{"formula": "AgInSn", "sg": "P2/m, no. 10", "xc": "BEEF-vdW", "volume [Å³/atom]": 25}
{"formula": "C₇Ge₄Si", "sg": "P3m1, no. 156", "xc": "r²SCAN", "lowest optical phonon at the zone centre (negative if imaginary) [cm⁻¹]": 54.19}
{"formula": "Au2MnZrSe4", "sg": "Fmm2", "xc": "PBEsol+U", "magnetic moment [μB/atom]": 0.0}
{"formula": "Cu₄HfIn₂Ti", "sg": "P4/mmm, no. 123", "xc": "GGA-PBEsol", "lowest optical phonon at the zone centre (negative if imaginary) [cm⁻¹]": 54.69, "resistivity from phonons at 300 K (in the basal plane) [μΩ cm]": 17.48, "resistivity from phonons at 300 K (along c) [μΩ cm]": 16.54, "electron-phonon coupling constant λ": 0.281, "electrons' mean free path at 300 K [nm]": 7.600}
{"formula": "Ag₂CdS₃SiTe", "sg": "Cm, no. 8", "xc": "PET-MAD-S 1.6 (machine-learned potential)", "shear modulus (Hill average) [GPa]": 16.29, "Young's modulus (Hill average) [GPa]": 44.14, "Poisson's ratio (Hill average)": 0.355, "longitudinal speed of sound in a polycrystal [km/s]": 3.805, "transverse speed of sound in a polycrystal [km/s]": 1.805, "elastic Debye temperature [K]": 209.4}
{"formula": "Ag₂Au₃", "sg": "C2/m, no. 12", "case": "biaxially strained by -1.2% in the (001) plane", "xc": "r²SCAN", "theoretical band gap [eV]": 0.0}
{"formula": "GaHf₂N", "sg": "R3m, no. 160", "xc": "r²SCAN", "lattice constant a [Å]": 3.190, "lattice constant c [Å]": 21.01, "density [g/cm³]": 11.85, "mean distance to the nearest neighbour [Å]": 2.395, "shortest distance from Hf to its first shell of neighbours [Å]": 2.221, "longest distance from Hf to its first shell of neighbours [Å]": 2.258}
{"formula": "AlN₂Sc", "sg": "P4/nmm, no. 129", "case": "pressurized to 4.5 GPa", "xc": "PET-OMAD-S (machine-learned potential)", "remark": "without LO-TO splitting", "highest zone-center phonon [cm-1]": 781}
{"formula": "D022 Ni₃Ta", "case": "biaxially strained by +2.4% in the (100) plane", "experimental value": "unstrained Ni3Ta (I4/mmm): volume = 12.26 Å³/atom (diffraction)", "xc": "GGA-PBEsol", "volume [Å³/atom]": 12}
{"formula": "B₂NiW", "sg": "Pm, no. 6", "xc": "GGA-PBEsol", "density of states within about 0.4 eV of the Fermi level [states/eV per atom]": 0.377, "highest zone-centre vibration of the computed cell [cm⁻¹]": 760.4, "energy of mixing from WB and NiB in the Cmcm structure [meV/atom]": 62.61}
{"formula": "NbSi₆TaW", "sg": "Fmm2, no. 42", "xc": "GGA-PBEsol", "bulk modulus [GPa]": 202}
{"formula": "CN₂Zn", "sg": "R3̄m, no. 166", "experimental value": "CN2Zn (I-42d): band gap = 4.32 eV (indirect gap)", "xc": "B3LYP", "theoretical band gap [eV]": 3.6}
{"formula": "Al₆O₁₂W", "sg": "R3̄, no. 148", "xc": "AM05", "remark": "doubtful", "hole mass (harmonic mean over directions) [m_e]": 0.995}
{"formula": "Br₆Cu₂Th", "sg": "P3̄1m, no. 162", "xc": "HSE06+D3(BJ)", "volume [Å³/atom]": 27}
{"formula": "calcite-type BGaO₃", "sg": "R3̄c, no. 167", "case": "under uniaxial strain of -0.8% in the [0001] direction", "xc": "GGA-PBEsol", "energy relative to the unstrained cell [meV/atom]": 0.481, "uniaxial stress, positive in tension [GPa]": -1.874}
{"formula": "In₄NP₃", "sg": "R3m, no. 160", "case": "biaxially strained by +2% in the (0001) plane", "xc": "HSEsol", "theoretical band gap [eV]": 0.0}
{"formula": "B₂Ir₃Y", "sg": "P6/mmm, no. 191", "xc": "RPA@r2SCAN", "formation energy [eV/atom]": -0.7}
{"formula": "MoP", "sg": "P6̄m2, no. 187", "case": "+3% [0001]/[112̄0] shear strain", "xc": "WC", "density of states within about 0.2 eV of the Fermi level [states/eV per atom]": 0.406, "mean Fermi velocity [10⁵ m/s]": 6.011}
{"formula": "Al₄AsPSb₂", "sg": "Pmm2, no. 25", "xc": "GGA-PBEsol", "formation energy [eV/atom]": -0.3}
{"formula": "BGa₂InPSb₃", "sg": "Cm, no. 8", "xc": "r²SCAN", "shortest distance from In to its first shell of neighbours [Å]": 2.537, "longest distance from In to its first shell of neighbours [Å]": 2.740}
{"formula": "CsHRb₂Te", "sg": "P4/mmm, no. 123", "xc": "HSE12s", "theoretical smallest direct gap [eV]": 3.080}
{"formula": "defect chalcopyrite Ga₂S₄Zn", "xc": "BEEF-vdW", "theoretical band gap [eV]": 2.3}
{"formula": "O₂Te", "sg": "C2, no. 5", "case": "biaxially strained by -3% in the (100) plane", "xc": "r²SCAN", "longest distance from Te to its first shell of neighbours [Å]": 1.966, "strain normal to the (100) plane [%]": 4.231}
{"formula": "Ru₆TaTi", "sg": "P4/mmm, no. 123", "xc": "BEEF-vdW", "formation energy [eV/atom]": -0.2}
{"formula": "SrNiSnGe2", "sg": "I4mm", "xc": "GGA-PBEsol", "remark": "without LO-TO splitting", "highest zone-center phonon [cm-1]": 230}
{"formula": "F₆KTa", "sg": "R3̄, no. 148", "case": "keeping the TlTaF₆ lattice", "xc": "r²SCAN", "remark": "without LO-TO splitting", "highest zone-center phonon [cm-1]": 679}
{"formula": "CuHg₂InTe₄", "sg": "Cm, no. 8", "xc": "r²SCAN", "volume [Å³/atom]": 33}
{"formula": "AgGaMn₂Se₄", "sg": "I4̄2m, no. 121", "xc": "PET-OMat-S+D3(BJ) (machine-learned potential)", "remark": "not the ground state", "volume [Å³/atom]": 24}
{"formula": "NPSc₂", "sg": "P4/mmm, no. 123", "case": "pressurized to 1.5 GPa", "xc": "HSE12", "remark": "without LO-TO splitting", "highest zone-center phonon [cm-1]": 461}
{"formula": "Mg2WCu3", "sg": "P4/mmm", "xc": "r²SCAN", "formation energy [eV/atom]": 0.1}
{"formula": "IrLaScSr₂", "sg": "P4/mmm, no. 123", "xc": "GGA-PBEsol", "bulk modulus [GPa]": 38}
{"formula": "AgAl₂CuSe₄", "sg": "I4̄2m, no. 121", "xc": "GGA-PBEsol", "volume [Å³/atom]": 23}